crystal	symmetry	case	method	result	lab value
Mn2CoSb	Imm2	-	r²SCAN	volume 15.2 Å³/atom	-
Li5Fe2Si2O9	P-1	-	r²SCAN+U	density 3.96 g/cm³; energy above competing phases 102 meV/atom	-
ReV₆Ge	Pm3̄, No. 200	-	r²SCAN	density 8.69 g/cm³; energy above competing phases 40 meV/atom; cohesive energy 5.24 eV/atom; states at Fermi level 0.76 per eV per atom	-
Zr₃Y₄O₁₂	P1̄, No. 2	-	HSE	theoretical band gap 5.83 eV	-
Al₂VO₈P	P2₁2₁2, No. 18	-	r²SCAN+U	formation energy -2.84 eV/atom	-
SiC	Pbca, No. 61	-	r²SCAN	magnetic moment 0.00 μB/atom	-
MgRbP	P4/nmm, No. 129	-	LAK	volume 26.4 Å³/atom	-
WLaN₃	R3m, No. 160	-	r²SCAN	formation energy -1.17 eV/atom	-
CuRuLi₂As₂	P4̄m2, No. 115	no spin	r²SCAN+rVV10	formation energy -0.39 eV/atom	-
K2IrTa2O9	P-3m1	-	r²SCAN	largest atomic moment 0.95 μB; magnetisation 0.00 T; size of the spin polarisation at Fermi level 0.0 %; lead of parallel spins over the best other order -140.8 meV per magnetic atom	-
NiEuSi	I4₁md, No. 109	-	r²SCAN	volume 19.5 Å³/atom	-
Ca₂LiSiN₃	C2/m, No. 12	-	HSE	magnetic moment 0.00 μB/atom	-
Mo₂RbBr₄Cl₃	P2/c, No. 13	-	r²SCAN+rVV10	volume 27.3 Å³/atom	-
Ta₉InO₂₄	C2/c, No. 15	-	r²SCAN	volume 12.5 Å³/atom	-
NiU₆	I4/mcm, No. 140	-	GGA-PBE	volume 19.5 Å³/atom	volume = 20.01 Å³/atom (diffraction)
V₂La₃N₆	I4/mmm, No. 139	-	r²SCAN	theoretical band gap 0.00 eV	-